With rVV10, we obtain for MgPbSSe (P-6m2) a mean atomic volume of 24 Å³/atom.

With PET-MAD-S 1.6 (machine-learned potential), we obtain for Zr2Sb2S (I4/mmm) (remark: doubtful: it relaxed to a cell whose proportions differ from the given one's by over 8%) a mean atomic volume of 39 Å³/atom.

Calculations on In4BPSb4 (R3m) with DFT-PBEsol yield a mean atomic volume of 30 Å³/atom.

Calculations on BaCO3 (Imm2) with BEEF-vdW yield a mean atomic volume of 17 Å³/atom. Experimentally, BaCO3 (Pnma) has a volume of 15.22 Å³/atom (diffraction).

With HSEsol, we obtain for HfNbInAl (P4mm) a mean atomic volume of 18 Å³/atom.

With DFT-r2SCAN, we obtain for IrSiGe (Pmn21) a mean atomic volume of 16 Å³/atom.

Calculations on Ag2GeSiSe4 (Fmm2) with DFT-HSE06 yield a mean atomic volume of 25 Å³/atom.

With rVV10, we obtain for ordered VI1.25Br0.75 (Cm) (remark: not the ground state) a mean atomic volume of 30 Å³/atom.